Computed values

Calculations on orthorhombic CrTiN2 [Pmm2] with DFT-PBE yield an E_form of -1.01 eV per atom.

With DFT-PBE, we obtain for hexagonal Gd2In [P6_3/mmc] a shear modulus G of 25 GPa and a modulus of elasticity in tension of 64 GPa.

Calculations on rhombohedral KTlAl2O4 [R-3] with DFT (r2SCAN) yield a net magnetization of 0.00 μB/atom.

With DFT (r2SCAN), we obtain for orthorhombic RbK2Pt4Tl3 [Cmmm] an E_form of -0.16 eV per atom.

Calculations on orthorhombic ordered Zr1.5Ti0.5Rh [Fmm2] with DFT (r2SCAN) yield a net magnetization of 0.14 μB/atom.

Calculations on rhombohedral Sr4GeO6 [R-3c] (compare: mixture) with RPBE yield a volume V from the Hammer–Hansen–Nørskov functional (RPBE) of 15.50 Å3/atom and a ΔEf (RPBE) of -2.300 eV per atom.

With r2SCAN+U+rVV10, we obtain for VTcCl6 [P-1] an E_form of -1.17 eV per atom.

With DFT-PBE, we obtain for titanite-type CaGe2O5 [C2/c] an average volume per atom of 11.9 Å3/atom. In experiments on CaGe2O5 (P1), the volume is 11.28 Å³/atom (diffraction).

With r2SCAN+U, we obtain for trigonal KNiInF6 [P312] an average volume per atom of 16.2 Å3/atom.

Calculations on hexagonal Cs4CdSe3 [P-6] with HSE06 under pressure (with r2SCAN's cells and pressures) yield a derivative of the minimum direct HSE06 bandgap with respect to ln V of -1.91 eV.

Calculations on triclinic Mg2ZnBe2Se5 [P1] with r2SCANh yield a calculated smallest direct band-gap energy Eg,dir of 3.92 eV, a crystal density of 4.06 g/cc and a decomposition energy ΔEd (compound minus competing phases) of 40 meV atom⁻¹.

Calculations on orthorhombic BaGeOS2 [P2_12_12_1] with r2SCAN+rVV10 yield an average volume per atom of 24.4 Å3/atom.